PW91 run on beta′-TiNi₂Al finished: wavenumber of the lowest-lying optical phonon at the Brillouin zone centre (negative if imaginary) = 109.5 cm^-1
PBE run on Ag2Cu3NiSn2 in R3m, at 4.5 GPa finished: near-Fermi-level density of states (DOS, window half-width ≈ 0.2 eV) = 0.329 states/eV per atom
LDA run on ordered Cd₀.₇₅Hg₀.₂₅Se in R3m finished: V/N = 27.7 A^3/atom
PET-MAD-S 1.6 (machine-learned potential) run on A-type Sc₂O₃, uniaxial [112̄0] strain of +2.4% finished: energy relative to the unstrained structure = 0.607 meV/atom, axial stress under uniaxial loading (tensile positive) = 0.950 GPa
PBE+D3(BJ) run on Pt1 S2 Se2 V1 in Pm, lattice parameters set to SnPtS₂Se₂ values finished: near-Fermi-level density of states (DOS, window half-width ≈ 0.2 eV) = 0.570 states/eV per atom, electron spin polarization in an energy window around E_F = 78.25 %, largest atomic spin magnetic moment = 1.284 μ_B
RPBE run on Ge1 Se1, isolated sheet (remark: doubtful: it relaxed to a cell whose proportions differ from the given one's by over 8%; without LO-TO splitting) finished: ω_max(Γ) = 233 cm^-1
PBEsol run on Sc2TaVO8 in I-4, -3% biaxial strain in the (001) plane finished: V/N = 10.2 A^3/atom
PBE+D3(BJ) run on Hf1 Mo1 S4 in P6̄m2 (remark: without LO-TO splitting) finished: ω_max(Γ) = 428 cm^-1
PBEsol+D3(BJ) run on α-LiAlO₂ in R3̄m finished: calculated band gap E_g = 6.47 eV
r2SCAN run on Bi4 Ge1 Te7 in P3̄m1 (remark: doubtful: it includes the strain energy of another functional's geometry) finished: heat of formation = -0.22 eV atom⁻¹ [measured: formation enthalpy = -191 kJ/mol (quantitative DTA)]
PBE run on ordered Sn₀.₅Si₀.₅C in P4̄m2, uniaxial [100] strain of -1.6% finished: V/N = 13.0 A^3/atom
PBEsol run on N8 Nb5 Ti3 in P2/m, uniaxial [010] strain of -2% finished: unit-cell parameter a = 5.325 angstrom, lattice parameter b = 2.986 angstrom, c-axis lattice parameter = 10.23 angstrom, volumetric mass density = 7.489 g/cc, mean distance to the closest neighbouring atom = 2.128 angstrom, min. Nb–1NN distance = 2.168 angstrom
Stillinger-Weber (force field) run on ordered CdSe₀.₅Te₀.₅ in R3m, -1% equibiaxial strain in (0001) finished: energy relative to the unstrained structure = 1.828 meV/atom, average in-plane normal stress (+ tensile, − compressive) = -0.979 GPa
r2SCAN run on AgNbS3 in R3c finished: V/N = 20.7 A^3/atom
r2SCAN+D3(BJ) run on Si in Pm-3m finished: V/N = 15.8 A^3/atom [measured: Si (Fd-3m): volume = 20.02 Å³/atom (diffraction)]
PBE run on InGaPAs in I212121, -1.5% uniaxial strain along [010] finished: calculated minimum direct band gap = 0.208 eV
LAK run on wurtzite BAs finished: V/N = 14.1 A^3/atom [measured: BAs (F-43m): volume = 13.63 Å³/atom (diffraction)]
PBE run on Fe1 Mn1 Ni1 Pt1 in Pmmm, +3% biaxial strain in (001), no Poisson relaxation finished: net magnetization = 0.00 μ_B/atom
PET-MAD-S 1.6 (machine-learned potential) run on 18R-ZnS, +0.5% equibiaxial strain in (0001) finished: V/N = 19.7 A^3/atom [measured: unstrained ZnS (8-layer polytype, P63mc): volume = 19.71 Å³/atom (diffraction)]
PBEsol run on Co1 Cu1 Fe1 Pd1 in Pmmm finished: unit-cell parameter a = 3.483 angstrom, lattice parameter b = 3.639 angstrom, c-axis lattice parameter = 3.812 angstrom, volumetric mass density = 9.786 g/cc, mean distance to the closest neighbouring atom = 2.519 angstrom, min. Pd–1NN distance = 2.519 angstrom
r2SCAN+rVV10 run on Ag1 Al3 Ni1 in P3m1, +1.2% equibiaxial strain in (0001) finished: near-Fermi-level density of states (DOS, window half-width ≈ 0.4 eV) = 0.205 states/eV per atom, energy relative to the unstrained structure = 3.751 meV/atom, average in-plane normal stress (+ tensile, − compressive) = 3.222 GPa
PET-MAD-S 1.6 (machine-learned potential) run on C2 Si1 Ta1 in P3m1 finished: wavenumber of the lowest-lying optical phonon at the Brillouin zone centre (negative if imaginary) = 87.30 cm^-1
PET-MAD-S 1.6 (machine-learned potential) run on Hg1 S3 Zn2 in P3m1 finished: heat of formation = -0.72 eV atom⁻¹
PBEsol run on Na2 O4 Sn1 Zn1 in C222₁ finished: V/N = 15.0 A^3/atom